Computed values

## chalcopyrite silver indium sulfide, +4.5% shear strain between [100] and [001]
B3LYP results
calculated band gap: 1.68 eV
experimental value: unstrained AgInS2 (chalcopyrite, I-42d): band gap 1.9 eV (direct, at unspecified low temperature, electroreflectance)

## rutile HfO2 (space group P42/mnm), -2% biaxial strain in the (001) plane
HSE06 hybrid DFT results
calculated smallest direct gap: 5.763 eV
experimental value: unstrained HfO2 (monoclinic, P21/c): smallest direct gap 5.61 eV (powder, 300 K, diffuse reflectance)

## Ag₂CdSiSTe₃ (space group Cm)
rev-vdW-DF2 results
remark: doubtful: the gap is so narrow that the bands may be inverted
mean electron effective mass: 0.10 m_e

## ScHf₃C₂S₂ (space group P3m1)
HSE12s results
volume: 14.9 Å³/atom

## Y₂ScRh₃Ni₃In₃ (space group Imm2), -0.5% biaxial strain in the (010) plane
r2SCAN+rVV10 results
calculated band gap: 0.00 eV

## MgSnPSb (space group I2₁2₁2₁)
DFT-LDA results
hole mass (harmonic mean over directions): 0.152 m_e

## niobium monoxide (space group Pm3̄m)
WC results
density of states within about 0.2 eV of the Fermi level: 0.389 states/eV per atom

## PbGeCl₂I₂ (space group P1̄)
HSE06 hybrid DFT results
calculated smallest direct gap: 3.165 eV